Simulation summary

formula  symmetry  system  measured  method  remark  formation enthalpy [eV/atom]
intermetallic Hf5NbRh4  P4/mmm, tetragonal  -  -  r2SCAN+SOC  doubtful: it includes the strain energy of another functional's geometry  -0.73
Cu8Si3Ge  I4mm, tetragonal  -  -  r2SCAN  -  0.06
ZrFeNi4  F-43m  -  -  PET-OMat-S (machine-learned potential)  -  -0.28
intermetallic MoWNi6Ga4  I4/mmm, tetragonal  -  -  MACE-MPA-0 (machine-learned potential)  -  -0.25
cesium rubidium rhodium oxide (Cs2Rb2RhO4)  Cm, monoclinic  -  -  vdW-DF-cx  -  -1.41
Sn2PtS5Se  Cm, monoclinic  -  -  revTPSS  doubtful: it includes the strain energy of another functional's geometry  -0.45
pyrite-type RuS2  Pa-3, cubic  -  formation enthalpy = -48.1 kcal/mol (298 K)  HSE06  doubtful: it includes the strain energy of another functional's geometry  -0.80
uranium molybdenum carbide (UMoC2)  Pnma, orthorhombic  -  -  rVV10  doubtful: it includes the strain energy of another functional's geometry  -0.37
BaCaAg2TeSF2  Imm2, orthorhombic  -  -  PBEsol+D3(BJ)  doubtful: it includes the strain energy of another functional's geometry  -2.11
perovskite LuGaO3  Pnma, orthorhombic  -  -  MACE-MPA-0 (machine-learned potential)  -  -2.91
In4Al2B2Sb5As3  Imm2  -  -  PBEsol  -  0.17
intermetallic Ti2PtAl3  Cmmm, orthorhombic  -  -  PBEsol  -  -0.67
PbSe  P63/mmc  -  PbSe (Fm-3m): formation enthalpy = -102.9 kJ/mol (298 K)  SCAN  doubtful: it includes the strain energy of another functional's geometry  -0.55
Y4Cd2MgZnAs4O4  I-42m, tetragonal  -  -  HSE06  -  -1.95
beta-USi2  -  -  USi2 (I41/amd): formation enthalpy = -131 kJ/mol (direct-reaction calorimetry)  r2SCAN  doubtful: it includes the strain energy of another functional's geometry  -0.37
barium niobium oxide (BaNb2O6)  Pbam, orthorhombic  -  -  HSE06  -  -2.96
titanium chromium telluride (TiCr3Te8)  R-3m, rhombohedral  2D sheet, layer number N = 1  -  rev-vdW-DF2  -  -0.18
Sc4N2Se3  C2/m  -  -  SCAN+rVV10  doubtful: it includes the strain energy of another functional's geometry  -2.01
intermetallic Ba2Ag  Pnma, orthorhombic  -  -  PBEsol  -  -0.16
intermetallic ScPd2Ga  P63/mmc, hexagonal  -  -  PET-MAD-S 1.6 (machine-learned potential)  -  -0.89
intermetallic Y4AgZn  P4/mmm, tetragonal  -  -  PBEsol  -  -0.20
Mg6Sb2N  Fm-3m, cubic  -  -  LAK  -  -0.33
Ge13Si  R3  -  -  BEEF-vdW  -  0.01
gamma-TeO2  -  -  TeO2 (P41212): formation enthalpy = -325.5 kJ/mol (298 K)  HSE06  -  -0.94
intermetallic Ti4CuGa5  P4/m, tetragonal  -  -  GAM  doubtful: it includes the strain energy of another functional's geometry  -0.54
tungsten cobalt nickel silicide (W2CoNi2Si4)  Imm2, orthorhombic  -  -  vdW-DF2  -  0.12
AgInSTe  Cc  -  -  LDA  doubtful: it includes the strain energy of another functional's geometry  -0.30
barium copper oxide (Ba2CuO3)  Immm, orthorhombic  -  -  r2SCAN  -  -2.18
cesium sodium bromide (Cs2Na3Br5)  C2/m, monoclinic  -  -  PET-OMat-S+D3(BJ) (machine-learned potential)  -  -1.88
MnSbTe  P3m1, trigonal  -  -  LDA  doubtful: it includes the strain energy of another functional's geometry  0.14
Ag3TaSSe3  R3m  -  -  HSE06  doubtful: it includes the strain energy of another functional's geometry  -0.57
Ag4Zn2TiGeSe8  C2  -  -  PET-MAD-S 1.6 (machine-learned potential)  -  -0.55